GW (G₀W₀@r2SCAN) predicts that MoSSe (space group Cm) has a calculated band-gap energy of 1.32 eV. Experiment gives MoSSe (P3m1) a band gap of 1.96 eV (film, 1 layer, 13 K, scanning tunnelling spectroscopy).
PBEsol gives TaB<sub>2</sub> (space group Pmmn) an average volume per atom of 10.3 Å^3/atom. As measured, TaB2 (P6/mmm) has a volume of 8.81 Å³/atom (diffraction).
SevenNet-l3i5 (machine-learned potential) gives GdTeCl (space group P4/nmm) a bulk modulus B of 59 GPa.
PBEsol predicts that Ga<sub>5</sub>InSb<sub>6</sub> (space group R3) has a lowest zone-center optical phonon frequency (negative if imaginary) of 34.69 1/cm.
PBEsol gives AgW<sub>5</sub> (space group Cmmm) (-2% biaxial strain in the (001) plane) an average volume per atom of 15.6 Å^3/atom.
HSE06 predicts that Pd<sub>3</sub>IrSc<sub>4</sub> (space group P4/mmm) has a calculated band-gap energy of 0.00 eV.
optB88-vdW gives Sn<sub>3</sub>TiS<sub>3</sub>Se<sub>5</sub> (space group P3m1) (+0.8% uniaxial strain along [1-100]) an energy relative to the unstrained structure of 0.138 meV per atom and a uniaxial stress σ (positive in tension) of 0.663 GPa.
HSE06 gives CaCd2ZnSe4 (space group R3m) (at 4 GPa) (remark: without LO-TO splitting) a highest-frequency Γ mode without LO–TO splitting of 283 1/cm.
HSE06 predicts that GaRh<sub>5</sub>CoMo (space group Pmmm) has a calculated band-gap energy of 0.00 eV.
r2SCAN+SOC gives HfAgCu4 (space group F-43m) a density of states within about 0.2 eV of the Fermi energy of 0.509 states/eV per atom.
r2SCAN+D3(BJ) gives ordered Ga<sub>0.75</sub>Al<sub>0.25</sub>P<sub>0.5</sub>As<sub>0.5</sub> (space group Fmm2) a calculated lowest direct bandgap of 1.754 eV.
HSE06 predicts that InSc<sub>2</sub>N (space group P6<sub>3</sub>/mmc) (remark: doubtful: it includes the strain energy of another functional's geometry) has an E<sub>f</sub> of -1.29 eV/atom.
LDA predicts that Bi<sub>4</sub>Sb<sub>2</sub>S<sub>3</sub> (space group P-3m1) (+1.5% biaxial strain in the (0001) plane) has an energy relative to the unstrained structure of 3.411 meV per atom and a mean biaxial stress (tension positive) of 1.417 GPa.
HSE06 predicts that GaIn<sub>3</sub>Sc<sub>3</sub>N<sub>7</sub> (space group R3m) (-1% biaxial strain in the (0001) plane) has a calculated lowest direct bandgap of 1.994 eV.
MACE-MPA-0 (machine-learned potential) gives Mg<sub>3</sub>Ni<sub>2</sub>Rh (space group P4/mmm) a lowest zone-center optical phonon frequency (negative if imaginary) of 104.4 1/cm.
PBEsol gives InGe2Te3 (space group P-3m1) (remark: without LO-TO splitting) a highest-frequency Γ mode without LO–TO splitting of 155 1/cm.
PBEsol predicts that Hg3Zn3Se4Te2 (space group Cm) (at 1 GPa) has a lowest zone-center optical phonon frequency (negative if imaginary) of 17.55 1/cm.
HSE12s predicts that Sn<sub>2</sub>Al<sub>3</sub>CuY<sub>3</sub> (space group P-62m) has a calculated band-gap energy of 0.00 eV.
r2SCAN predicts that TiSi2-type Al<sub>2</sub>Ru (-0.5% biaxial strain in the (100) plane) has a lattice parameter along the a axis of 4.718 Å, a b of 7.940 Å, a lattice parameter c of 8.739 Å, a mass density of 6.291 g/cm3, an average nearest-neighbor distance ⟨d<sub>NN</sub>⟩ of 2.560 Å and a shortest bond length from Al to its first coordination sphere of 2.560 Å. Experimentally, Al2Ru (orthorhombic TiSi2 type, Fddd) has a = 8.011, b = 4.716, c = 8.788 Å (ceramic, powder XRD, on the paper's own axes). Experimentally, unstrained Al2Ru (Fddd) has a density of 6.206 g/cm³ (X-ray).
PBEsol predicts that Sn<sub>3</sub>Si<sub>4</sub>Ge<sub>7</sub> (space group R3m) has an elastic Debye temperature θ<sub>D</sub> of 330.8 K.
PBEsol gives SnSrSSe (space group Pmm2) an E<sub>f</sub> of -1.28 eV/atom.
LAK predicts that HfTaPt4 (space group Cmmm) (remark: doubtful: it includes the strain energy of another functional's geometry) has an energy of mixing ΔE<sub>mix</sub> (reference states: HfPt<sub>2</sub> and TaPt<sub>2</sub>, both in space group I4/mmm) of -18.45 meV per atom.
PBEsol predicts that ZrMgN<sub>2</sub> (space group R-3m) has an average volume per atom of 11.3 Å^3/atom.
SevenNet-0 (machine-learned potential) gives Y<sub>3</sub>MgC (space group Pm-3m) (+3% uniaxial strain along [110], other dimensions held) a lowest zone-center optical phonon frequency (negative if imaginary) of 95.12 1/cm.